DFT (PBEsol) run on Ga2O3 in Pbcn, +2% biaxial strain in the (100) plane, other dimensions held (remark: without LO-TO splitting) finished: top optical phonon = 665 cm⁻¹ [expt.: unstrained Ga2O3 (β, C2/m): highest zone-centre phonon 766.7 cm⁻¹ (298 K, Ag(10), highest Raman-active mode)]
r2SCAN+D4 run on rhombohedral beta-CuCNS (remark: without LO-TO splitting) finished: top optical phonon = 2205 cm⁻¹ [expt.: highest zone-centre phonon 2173 cm⁻¹ (3-layer polytype, powder, Raman)]
GAM run on ScInAl2N4 in R3m (remark: without LO-TO splitting) finished: top optical phonon = 663 cm⁻¹
hybrid DFT (HSE06) run on Zr3ZnC in Pm-3m (remark: without LO-TO splitting) finished: top optical phonon = 629 cm⁻¹
DFT (LDA) run on MgTiIrIn in F-43m (remark: without LO-TO splitting) finished: top optical phonon = 315 cm⁻¹
DFT (PBEsol) run on AgGa2PSe2 in I-4m2 (remark: without LO-TO splitting) finished: top optical phonon = 353 cm⁻¹
DFT (PBEsol) run on Lu2S3 in R-3 (remark: without LO-TO splitting) finished: top optical phonon = 343 cm⁻¹ [expt.: Lu2S3 (R-3c): highest zone-centre phonon 312 cm⁻¹ (doped, highest Raman peak)]
PET-OMAD-S (machine-learned potential) run on CsNa2P in Pmmn (remark: without LO-TO splitting) finished: top optical phonon = 224 cm⁻¹
SevenNet-0 (machine-learned potential) run on InAl2NAs2 in I-4m2 (remark: without LO-TO splitting) finished: top optical phonon = 454 cm⁻¹
MACE-MPA-0 (machine-learned potential) run on Mg6InSn in P-6m2 (remark: without LO-TO splitting) finished: top optical phonon = 213 cm⁻¹
optB88-vdW run on InSbTe3 in R3m (remark: without LO-TO splitting) finished: top optical phonon = 157 cm⁻¹
DFT (r2SCAN) run on CdAl2SeTe3 in P1 (remark: without LO-TO splitting) finished: top optical phonon = 347 cm⁻¹
MACE-MPA-0 (machine-learned potential) run on BaSc2Y in P4/mmm (remark: without LO-TO splitting) finished: top optical phonon = 158 cm⁻¹
DFT (r2SCAN) run on Ta2NbWSe6 in R3 (remark: doubtful: it relaxed to a cell whose proportions differ from the given one's by over 8%; without LO-TO splitting) finished: top optical phonon = 257 cm⁻¹
HSE12s run on Ta3TiRh4 in I4/mmm (remark: without LO-TO splitting) finished: top optical phonon = 262 cm⁻¹
DFT (r2SCAN) run on monoclinic ZnWO4 (remark: without LO-TO splitting) finished: top optical phonon = 901 cm⁻¹ [expt.: highest zone-centre phonon 906.9 cm⁻¹ (Raman scattering)]
rVV10 run on TiPt3S8 in P-3m1 (remark: without LO-TO splitting) finished: top optical phonon = 328 cm⁻¹
DFT (r2SCAN) run on TiIrCdAl in F-43m (remark: without LO-TO splitting) finished: top optical phonon = 271 cm⁻¹
hybrid DFT (HSE06) run on Y2IrSi in Amm2, +2% strain along the [001] axis, no transverse cell relaxation (remark: without LO-TO splitting) finished: top optical phonon = 329 cm⁻¹
PET-OMat-S (machine-learned potential) run on Mn2FePd in Pmm2, P = 4 GPa (remark: without LO-TO splitting) finished: top optical phonon = 271 cm⁻¹
AM05 run on RhCuAs in F-43m (remark: without LO-TO splitting) finished: top optical phonon = 244 cm⁻¹
DFT (PBEsol) run on In2GaAsBi2 in I-4m2, fixed In2GaAsSb2 cell (remark: without LO-TO splitting) finished: top optical phonon = 213 cm⁻¹
SevenNet-0 (machine-learned potential) run on Er2O2S in P-3m1 (remark: without LO-TO splitting) finished: top optical phonon = 459 cm⁻¹
SevenNet-0 (machine-learned potential) run on PbCdSn2Se4 in Pmmm, [100], [010] shear strain component = +2.25% (remark: without LO-TO splitting) finished: top optical phonon = 141 cm⁻¹
DFT (PBEsol) run on LiIrSe2 in R-3m, (11-20) in-plane biaxial strain of -3% (remark: without LO-TO splitting) finished: top optical phonon = 249 cm⁻¹
hybrid DFT (HSE06) run on Hg2GeTe4 in I-4 (remark: without LO-TO splitting) finished: top optical phonon = 238 cm⁻¹
DFT (r2SCAN) run on CuAl4InO8 in R3m (remark: without LO-TO splitting) finished: top optical phonon = 757 cm⁻¹
rVV10 run on Hf2TiS5Se in Cm (remark: without LO-TO splitting) finished: top optical phonon = 326 cm⁻¹
DFT (PBEsol) run on YScZr in I4mm (remark: without LO-TO splitting) finished: top optical phonon = 192 cm⁻¹
PET-MAD-S 1.6 (machine-learned potential) run on IrCu8 in I4/mmm (remark: without LO-TO splitting) finished: top optical phonon = 232 cm⁻¹
hybrid DFT (HSE06) run on Cu4Si in I4/m, +0.75% uniaxial strain parallel to [001] (remark: without LO-TO splitting) finished: top optical phonon = 262 cm⁻¹
DFT (PBEsol) run on MgNa2SnSSe3 in Cm, on the lattice of MgAg2SnSSe3 (remark: without LO-TO splitting) finished: top optical phonon = 350 cm⁻¹